compound  symmetry  theory  E_form [eV per atom]  experimental value
Mo5Ge3  P63/mcm  PBE0  -0.01  -
K1 O6 Te2 Y1  Pnma, #62  vdW-DF3-opt2  -2.03  -
Ba2YCu4O8 (Y124)  -  hybrid DFT (HSE06)  -1.72  -
Bi2 Mo2 O9  P21/c, #14  revTPSS  -1.69  -
L21 Co2MnSn  -  revPBE+D3  -0.17  formation enthalpy -62.41 kJ/mol (powder, 298 K, high-temperature direct synthesis calorimetry)
wurtzite CuH  -  DFT (r2SCAN)  0.12  formation enthalpy 5.1 kcal/mol (298 K)
B6 Pr1  Pm-3m, #221  optB86b-vdW  -0.50  -
Li1 O8 V3  P21/m, #11  LAK  -2.54  -
chalcopyrite CuAlSe2  I-42d, #122  DFT (r2SCAN)  -0.75  -
zircon-type YbVO4  -  HSEsol  -3.04  -
F4 Mg1 Sr1  P21, #4  HSE06+D3  -3.93  -
C3 Fe7  Pnma, #62  revPBE  0.09  -